Simulation summary

rhombohedral Cu3 In1 O2 (R3̄m), nickel-on-copper substitution, 1 out of 12
functional: PBEsol
a: 5.658 Å
unit cell dimension c: 9.751 Å
average distance from the dopant site to its 2 nearest neighbors: 1.822 Å
lattice volume change on a per-atom basis: -2.388 %

monoclinic Ni3 Pd1 Si4 (Pm)
functional: PBEsol
a: 5.246 Å
cell parameter along the b axis: 3.353 Å
unit cell dimension c: 5.693 Å

rhombohedral Al1 O6 Y3 (R3)
functional: r²SCAN
a: 5.540 Å
unit cell dimension c: 14.23 Å
mass per unit volume: 5.133 g/cc
average nearest-neighbor distance: 2.033 Å
average bond length from Y to its 6 closest atoms: 2.289 Å

trigonal Cd2 Te3 Zn1 (P3m1)
functional: PBE
a: 4.564 Å
unit cell dimension c: 22.62 Å

rhombohedral Al3 Ga1 Sb4 (R3m)
functional: PBE
a: 4.405 Å
unit cell dimension c: 43.12 Å
mass per unit volume: 4.383 g/cc
average nearest-neighbor distance: 2.696 Å
minimum atomic pair distance r_min: 2.692 Å

In4As3P (P-42m), S substituting for As (site 1 of 2), under +1.6% of biaxial strain in the (001) plane, 8.33% S
functional: PBE
a: 6.231 Å
unit cell dimension c: 6.004 Å
average distance from the dopant site to its 4 nearest neighbors: 2.704 Å
lattice volume change on a per-atom basis: 0.212 %

WMo2S6 (Cm)
functional: PBE+D3(BJ)
a: 12.14 Å
cell parameter along the b axis: 3.154 Å
unit cell dimension c: 9.437 Å

rhombohedral Al3 Ga1 In1 N5 (R3m)
functional: PBE
a: 3.217 Å
unit cell dimension c: 39.78 Å

tetragonal Fe2 La1 Si2 (I4/mmm)
functional: PBE
a: 4.054 Å
unit cell dimension c: 9.919 Å
mass per unit volume: 6.250 g/cc
average nearest-neighbor distance: 2.466 Å
minimum atomic pair distance r_min: 2.282 Å
observed: a = 4.042, c = 10.14 Å (X-ray diffraction)

trigonal C1 N2 Zr3 (P3̄m1), tantalum-on-zirconium substitution (next to 3 C and 3 N), 1 out of 12
functional: PBEsol
a: 3.241 Å
unit cell dimension c: 7.912 Å
average distance from the dopant site to its 6 nearest neighbors: 2.249 Å
lattice volume change on a per-atom basis: -1.236 %

orthorhombic perovskite BaTiO₃, chlorine-on-oxygen substitution (next to 2 Ti), with 8.33% chlorine
functional: PBE
a: 4.367 Å
cell parameter along the b axis: 5.705 Å
unit cell dimension c: 5.707 Å
average distance from the dopant site to its 2 nearest neighbors: 2.442 Å
lattice volume change on a per-atom basis: 6.052 %

NbMoSe4 (Pmma)
functional: PBE+D3(BJ)
a: 12.50 Å
cell parameter along the b axis: 3.351 Å
unit cell dimension c: 5.807 Å
mass per unit volume: 6.891 g/cc
average nearest-neighbor distance: 2.549 Å
mean interlayer d-spacing: 6.250 Å

hexagonal C2 In1 Sb1 Ti4 (P6̄m2)
functional: PBE
a: 3.187 Å
unit cell dimension c: 13.75 Å

orthorhombic Cu1 S2 Sb1 (Pnma)
functional: PBEsol
a: 6.010 Å
cell parameter along the b axis: 3.768 Å
unit cell dimension c: 14.14 Å
observed: a = 6.016, b = 3.797, c = 14.499 Å (diffraction, on the paper's own axes)

trigonal Mo2 S1 Se2 Te1 (P3m1)
functional: PBE+D3(BJ)
a: 3.296 Å
unit cell dimension c: 12.77 Å

trigonal Hf3 N6 Nb2 Ta1 (P3m1), zirconium-on-hafnium substitution (site 1 of 3), 1 out of 12
functional: LDA
a: 3.016 Å
unit cell dimension c: 16.29 Å
average distance from the dopant site to its 6 nearest neighbors: 2.225 Å
lattice volume change on a per-atom basis: 0.148 %

Sn4GeSi7 (Pm)
functional: PBEsol
a: 7.131 Å
cell parameter along the b axis: 4.125 Å
unit cell dimension c: 10.01 Å

orthorhombic Ir1 Ni1 Si2 (Pmn2₁), platinum-on-nickel substitution, with 25% platinum
functional: PBE
a: 3.492 Å
cell parameter along the b axis: 5.322 Å
unit cell dimension c: 5.978 Å
average distance from the dopant site to its 10 nearest neighbors: 2.651 Å
lattice volume change on a per-atom basis: 2.575 %

VPtSe2Te2 (Pm), As substituting for Se (next to 2 Pt and 1 V), 1 in 8
functional: PBE+D3(BJ)
a: 5.772 Å
cell parameter along the b axis: 3.731 Å
unit cell dimension c: 6.112 Å
average distance from the dopant site to its 3 nearest neighbors: 2.565 Å
lattice volume change on a per-atom basis: -0.056 %

In1 P1, gallium-on-indium substitution, 1 out of 16
functional: PBE
a: 5.930 Å
average distance from the dopant site to its 4 nearest neighbors: 2.424 Å
lattice volume change on a per-atom basis: -1.422 %

monoclinic Al1 Cd1 Ga1 S4 (C2)
functional: r²SCAN
a: 7.920 Å
cell parameter along the b axis: 10.14 Å
unit cell dimension c: 5.600 Å
mass per unit volume: 3.522 g/cc
average nearest-neighbor distance: 2.302 Å
average bond length from Ga to its 4 closest atoms: 2.286 Å

TiNbO4 (I-4m2)
functional: PBEsol
a: 3.902 Å
unit cell dimension c: 9.557 Å

tetragonal N1 Nb1 (I4₁md)
functional: PBE
a: 2.910 Å
unit cell dimension c: 10.33 Å
mass per unit volume: 8.116 g/cc
average nearest-neighbor distance: 2.224 Å
minimum atomic pair distance r_min: 2.224 Å
observed: N1 Nb1 (hexagonal): density 8.4 g/cm³

cubic Ni1 Pt1 Si1 (F4̄3m)
functional: PBE
a: 5.552 Å
mass per unit volume: 10.94 g/cc
average nearest-neighbor distance: 2.404 Å
minimum atomic pair distance r_min: 2.404 Å